Computed values

formula & space group & functional & elastic modulus C$_{33}$ [GPa] & elastic modulus C$_{44}$ [GPa] & elastic modulus C$_{66}$ [GPa] & experimental value \\
\hline
PbHfO3 & Pbam & revPBE+D3 & 247 & 71.3 & 79.5 & - \\
ferroelectric LiNbO3 & R3c & r2SCAN+rVV10 & 247 & 63.9 & 74.6 & C33 245 GPa (single crystal, constant field), C44 60.1 GPa (trigonal, single crystal, 293 K, ultrasonic), C66 75 GPa (single crystal, from (c11-c12)/2) \\
layered lithium cobalt dioxide & R$\bar{3}$m, no. 166 & HSE06 & 251 & 62.8 & 156 & - \\
EuGe$_{3}$Ir & I4mm, no. 107 & revPBE+D3 & 176 & 43.5 & 46.4 & - \\
dicalcium ferrite (Ca$_{2}$Fe$_{2}$O$_{5}$) & Pnma, no. 62 & PBE0 & 230 & 71.8 & 68.4 & - \\
TbVO4 & I41/amd & optB86b-vdW & 312 & 45.6 & 15.6 & C66 13.1 GPa \\
Cu$_{12}$S$_{13}$Sb$_{4}$ & I$\bar{4}$3m, no. 217 & BEEF-vdW & 66.0 & 12.8 & 12.8 & - \\
thallium arsenic selenide (Tl$_{3}$AsSe$_{3}$) & R3m, no. 160 & OFR2 & 30.4 & 7.5 & 5.8 & C33 37.2 GPa (acoustic velocity), C44 8.15 GPa (acoustic velocity) \\